Simulation summary

Compound	Symmetry	System	measured	Theory	Result
Tl9GaTi3O12	Pm, #6	-	-	r2SCAN meta-GGA	density 7.70 g/cc; cohesive energy 4.59 eV atom⁻¹
SrO	P-3m1, #164	-	SrO (Fm-3m): volume = 17.18 Å³/atom (diffraction)	revTPSS	atomic volume 17.2 Å3/atom
Th2CdZnAs2N2	R-3m, #166	-	-	r2SCAN+rVV10	total magnetic moment per atom 0.00 Bohr magnetons per atom
Bi4Cu4O4S5	P4/mmm, #123	-	-	r2SCAN+rVV10	density 7.60 g/cc; signed distance to the hull of all other phases (positive above) 63 meV atom⁻¹; cohesive energy 3.87 eV atom⁻¹; DOS at the Fermi level 0.25 per eV per atom
LiAlSiTe4	I-4, #82	-	-	the study of doping limits (r2SCAN+rVV10, against HSE06's band edges)	p-type Fermi-level pinning energy above the valence-band maximum 0.58 eV; n-type pinning energy below the CBM 0.77 eV; lower of the n-type and p-type doping limits 0.58 eV
K3TeF	Pm-3m, #221	-	-	r2SCAN+rVV10	B0 25 GPa
PbBi4Ge5O18	Pm, #6	-	-	r2SCANh	atomic volume 15.4 Å3/atom
Si7O4N2	P2_1, #4	-	-	HSE06 hybrid DFT	computed band gap 2.40 eV
1T'-MoTe2	-	-	-	r2SCAN+D4	weighted surface energy of the Wulff shape 0.32 J/m²; dominant facet family's share of the equilibrium crystal shape (ECS) area 62 %; flatness of the minimum-surface-energy crystal shape 3.85; particle elongation (Gibbs–Wulff construction) 1.06; ECS sphericity 0.69; ΔEf (5 nm particle) -0.204 eV atom⁻¹
Ca5Re6O24	C2, #5	-	-	r2SCAN meta-GGA	atomic volume 13.6 Å3/atom
LiCuO2	P-1, #2	-	-	r2SCAN+U+rVV10	ΔEf -1.22 eV atom⁻¹
Ga4BN5	P-4m2, #115	-	-	DD-r2SCANH with spin-orbit coupling	Eg^dir − Eg (DD-r2SCANH) 0.25 eV
Ir2Zn11	I-43m	-	-	revTPSS	ΔEf -0.19 eV atom⁻¹
Ni6Mo2Sb2O17	P-1, #2	-	-	r2SCAN+U+rVV10	largest local moment 1.70 μB; magnetisation μ0M 0.00 T; magnetic energy difference ΔE = E_other − EFM (lowest-energy other order) -23 meV per magnetic atom
LiTaTe2	P63/mmc	(10-11) surface	-	r2SCAN+rVV10	surface formation energy 0.69 J/m²
Na2PdSe2	Cmc2_1, #36	-	-	r2SCAN+rVV10	ΔEf -0.94 eV atom⁻¹